Computed values

U3Rh4Ge4 [Immm, no. 71] | r2SCAN | largest atom-resolved magnetic moment 2.28 Bohr magnetons | Js 0.00 T | unsigned degree of spin polarisation at EF 0.0 % | energetic preference for ferromagnetism over the lowest-lying alternative ordering -18 meV per magnetic atom
Cr2VO5 [Cc] | r2SCAN+U (remark: the magnetic order is undecided) | largest atom-resolved magnetic moment 2.44 Bohr magnetons | energetic preference for ferromagnetism over the lowest-lying alternative ordering 0.2 meV per magnetic atom
Cs2KMnO4 [Pmn21, no. 31] | r2SCAN+U (remark: the magnetic order is undecided) | largest atom-resolved magnetic moment 1.56 Bohr magnetons | Js 0.00 T | energetic preference for ferromagnetism over the lowest-lying alternative ordering 0.0 meV per magnetic atom
NaBaTaReO6 [F-43m, no. 216] | r2SCAN | largest atom-resolved magnetic moment 1.25 Bohr magnetons | Js 0.00 T | unsigned degree of spin polarisation at EF 0.0 % | energetic preference for ferromagnetism over the lowest-lying alternative ordering -198.4 meV per magnetic atom
CrN [P21/m, no. 11] | r2SCAN | largest atom-resolved magnetic moment 2.56 Bohr magnetons | Js 0.00 T | unsigned degree of spin polarisation at EF 0.0 % | energetic preference for ferromagnetism over the lowest-lying alternative ordering -150 meV per magnetic atom [experimental value: CrN (orthorhombic antiferromagnetic, Pnma): ordered moment 2.36 μB (for Cr, neutron diffraction)]
MnPdGa4 [F222, no. 22] | r2SCAN | largest atom-resolved magnetic moment 3.38 Bohr magnetons | Js 0.00 T | unsigned degree of spin polarisation at EF 0.0 % | energetic preference for ferromagnetism over the lowest-lying alternative ordering -120 meV per magnetic atom
FeZn2 [P4/mmm] | PBE | largest atom-resolved magnetic moment 2.00 Bohr magnetons | Js 0.00 T | unsigned degree of spin polarisation at EF 0.0 % | energetic preference for ferromagnetism over the lowest-lying alternative ordering -4 meV per magnetic atom
ε-Fe2O3 | r2SCAN+U+rVV10 | largest atom-resolved magnetic moment 3.89 Bohr magnetons | Js 0.00 T | energetic preference for ferromagnetism over the lowest-lying alternative ordering -240 meV per magnetic atom [experimental value: Fe2O3 (Pna21): ordered moment 3.9 μB (nanostructure, for Fe, neutron powder diffraction at 200 K), saturation moment per atom 0.09378 μB (nanostructure, 5 K, SQUID magnetometry)]